DFT results

| Compound | Space group | Case | Functional | Result | experiment |
|---|---|---|---|---|---|
| Bi2InPd9 | P4/mmm | - | DFT (r2SCAN) | DOS at EF 0.31 per eV per atom | - |
| Y3MgCuAu2In2 | Amm2 | - | DFT (r2SCAN) | cell volume per atom 22 Å^3/atom | - |
| GaZr2Sc | P4/mmm | - | DFT (r2SCAN) | avg. Bader vol. (Sc) 12.9 Å³; avg. Bader vol. (Zr) 21.0 Å³; avg. Bader vol. (Ga) 26.9 Å³ | - |
| Co3Zn2 | R-3m | - | DFT (r2SCAN) | ρλ along the worst axis 12.4 ×10⁻¹⁶ Ω m²; transport spin polarization Pt 26 % | - |
| ScPt2Sn | P63/mmc | - | DFT (r2SCAN) | cell volume per atom 19 Å^3/atom | ScPt2Sn (Fm-3m): volume 17.28 Å³/atom (diffraction) |
| Pd4ZrMg5 | P4/mmm | - | DFT (r2SCAN) | 4d-projected local density of states at the Fermi level per eV per zirconium atom 1.17; 4d-projected local density of states at the Fermi level per eV per palladium atom 0.18 | - |
| Rb2PuP2O8 | P-3 | - | hybrid DFT (HSE06) | calculated energy gap 3.3 eV | - |
| Rb2K5Au5O2 | Immm | - | DFT (r2SCAN) | calculated smallest direct gap 0.86 eV; calculated Eg^SOC 0.70 eV | - |
| Rb3NaPu2O9 | P-3m1 | - | r2SCAN+U | largest local spin moment inside an integration sphere 1.31 Bohr magnetons | - |
| Mo5Ta7 | Cmmm | - | DFT (r2SCAN) | volume-normalised absorption cross-section of a small spherical particle in water over 400–700 nm 12 μm²/μm³; volume-normalised absorption cross-section of a small spherical particle in water over 700–1350 nm 4.7 μm²/μm³ | - |
| Ta3CrCa3N8 | R-3m | - | DFT (r2SCAN) | ⟨μ_spin(Cr)⟩ including induced moments 3 Bohr magnetons | - |
| NiZr2Si2 | C2/m | - | DFT (r2SCAN) | G 86.8 GPa; elastic modulus 221 GPa; Poisson's coefficient ν 0.27; density 6.17 g/cm3; bulk modulus 164 GPa; elastic anisotropy (universal index) 0.40 | - |
| SnAuZr4C2 | P-6m2 | 119Sn Mössbauer spectroscopy | DFT (r2SCAN) | tin isomer shift referenced to SnO2 or CaSnO3 2.07 mm/s; electric quadrupole splitting at the tin nucleus 2.60 mm/s; electric field gradient (EFG) Vzz at tin nuclei -31.3 ×10²¹ V/m²; (Vxx − Vyy)/Vzz at the Sn site 0.00 | - |
| ThCrSrN4 | P21/m | - | DFT (r2SCAN) | nearest-neighbour bond length d(Cr–N) 1.71 Å; nearest-neighbour bond length d(Th–N) 2.39 Å; nearest-neighbour bond length d(Sr–N) 2.72 Å | - |
| Mo2W4V | P-1 | - | DFT (r2SCAN) | heat of formation -0.1 eV atom⁻¹ | - |
| TaAl2Sr3O9 | P-3m1 | - | DFT (r2SCAN) | G 109 GPa; elastic modulus 272 GPa; Poisson's coefficient ν 0.25; density 6.15 g/cm3; bulk modulus 180 GPa; elastic anisotropy (universal index) 0.09 | - |